Simulation summary

When orthorhombic ZrSi<sub>2</sub> (001)/tetragonal HfSiO<sub>4</sub> (110) is calculated with r²SCAN+rVV10 with HSE06 band edges (remark: this method failed a lab check: a barrier's change between two metals on one substrate), the electron barrier is 1.93 eV and the hole barrier is 5.36 eV.
When P-3m1 Sm2O2Se(01-11) on P63/m Si3N4(10-10) is calculated with r²SCAN+rVV10 with HSE06 band edges (remark: 4f levels left out), the valence offset (film less substrate) is 0.821 eV and the conduction offset (film less substrate) is -2.00 eV.
When ZrSeS on PtTe2 is calculated with r²SCAN+rVV10 (remark: unreliable, as it has next to no gap), the binding energy is 14.5 meV/Å², the spacing is 3.48 Å and the interface dipole is 0.326 eV.
When cubic GdSb (100) on top of cubic TiN (100), coincidence cell 2 is calculated with r²SCAN+rVV10, the work of separation is 1.18 J/m², the shortest distance across is 2.67 Å and the contact potential is 1.31 eV.
We ran r²SCAN+rVV10 with HSE06 band edges on the cubic Sc<sub>2</sub>O<sub>3</sub> (110)/cubic Si (110) interface and found that its valence offset (film less substrate) is -3.78 eV and its conduction offset (film less substrate) is 0.786 eV.
When Sr<sub>5</sub>Si<sub>3</sub> deposited on SiGe (100) is calculated with r²SCAN with HSE06 band edges, the electron barrier is 0.132 eV and the hole barrier is 0.903 eV.
We ran r²SCAN on MgO<sub>9</sub>Zr<sub>4</sub> [C2/m] and found that its density is 5.36 g/cm³, its energy above competing phases is 64 meV/atom and its cohesive energy is 7.14 eV/atom.
When α-Al2O3 [R-3c] is calculated with r²SCAN, the net magnetic moment is 0.0 μB/atom.
We ran a dielectric-dependent hybrid + SOC on the junction between Sr<sub>0.5</sub>Ca<sub>0.5</sub>SnO<sub>3</sub> and LaAl<sub>0.75</sub>Y<sub>0.25</sub>O<sub>3</sub>, pseudomorphic on SrTiO<sub>3</sub>(001) (remark: this method failed a lab check: barrier for electrons) and found that its electron barrier from the first layer into the second is 2.09 eV.
We ran r²SCAN with HSE06 band edges on the interface between AlLu and a-ZrO<sub>2</sub> (remark: a learned potential made the glass; doubtful) and found that its hole barrier is 4.33 eV.
When an Ir (111)/ZrSiO<sub>4</sub> (101) stack is calculated with r²SCAN+rVV10 with HSE06 band edges, the electron barrier is 3.68 eV.
We ran r²SCAN+rVV10 with HSE06 band edges on the cubic MgO (100)/tetragonal CuAlTe<sub>2</sub> (001) interface and found that its valence offset (film less substrate) is -0.663 eV and its conduction offset (film less substrate) is 3.92 eV.
We ran r²SCAN+rVV10 with HSE06 band edges on the tetragonal KrF<sub>2</sub> (112)/cubic BaSnO<sub>3</sub> (110) interface and found that its valence offset (film less substrate) is -1.63 eV and its conduction offset (film less substrate) is 0.433 eV.
We ran r²SCAN+rVV10 on cubic Ag (110) on top of cubic Sr<sub>3</sub>BiN (110) (remark: this method failed a lab check: work of separation) and found that its work of separation is 1.30 J/m².
We ran r²SCAN+rVV10 with HSE06 band edges on hexagonal YSi<sub>2</sub> (11-20)/orthorhombic ZrO<sub>2</sub> (110), coincidence cell 3 (remark: this method failed a lab check: a barrier's change between two metals on one substrate) and found that its electron barrier is 1.33 eV and its hole barrier is 4.17 eV.
We ran r²SCAN+rVV10 on Cu(111) on TaN-ended TaN(10−11) (tungsten carbide structure) and found that its work of separation is 2.69 J/m², its work of adhesion (at most twice the metal's surface energy) is 2.69 J/m², its contact angle is 63.0 degrees and its spacing is 2.07 Å.
When the junction between CdTe and Zn<sub>0.4375</sub>Cd<sub>0.5625</sub>Te, pseudomorphic on CdTe(110) is calculated with HSE06 + SOC, the electron barrier from the first layer into the second is 0.00922 eV, the hole barrier from the first layer into the second is -0.0796 eV, the calculated first layer's gap is 1.27 eV and the calculated second layer's gap is 1.20 eV.
We ran r²SCAN on hexagonal OZr and found that its volume is 13 Å³/atom. Measurements on OZr (Fm-3m) find a volume of 12.33 Å³/atom (diffraction).
We ran r²SCAN+rVV10 with HSE06 band edges on cubic LaTe (100)/tetragonal InGaAs<sub>2</sub> (100) [zincblende (110)] (remark: this method failed a lab check: a barrier's change between two metals on one substrate) and found that its electron barrier is 0.170 eV and its hole barrier is 0.389 eV.
When 1L-ZrSe<sub>2</sub>/1L-GeS is calculated with r²SCAN+rVV10 with HSE06 band edges (remark: this method failed a lab check: barrier for holes), the hole barrier from the lower sheet into the upper is 0.381 eV.
We ran r²SCAN+rVV10 with HSE06 band edges on P-3m1 Ge2Sb2Te5(0001) on F-43m InP(111)B and found that its valence offset (film less substrate) is 0.0686 eV and its conduction offset (film less substrate) is -0.980 eV.
When Bi deposited on Ga<sub>2</sub>AsSb (110) is calculated with r²SCAN with HSE06 band edges (remark: this method failed a lab check: a barrier's change between two contacts on one III–V crystal; this method failed a lab check: a barrier's change between two nitrides or other such compounds on Si or Ge), the electron barrier is 0.303 eV and the hole barrier is 0.109 eV.
When HgNi2Se3 [P-3m1] is calculated with r²SCAN, the formation energy is -0.3 eV/atom.
We ran r²SCAN+rVV10 on 1L GeSe in contact with Ti (0001) (remark: the sheet didn't stay whole) and found that its unrelaxed work of separation is 4.85 J/m², its spacing is 2.05 Å, its work function of the contact is 4.59 eV and its change of vacuum level on adding the sheet is 0.155 eV.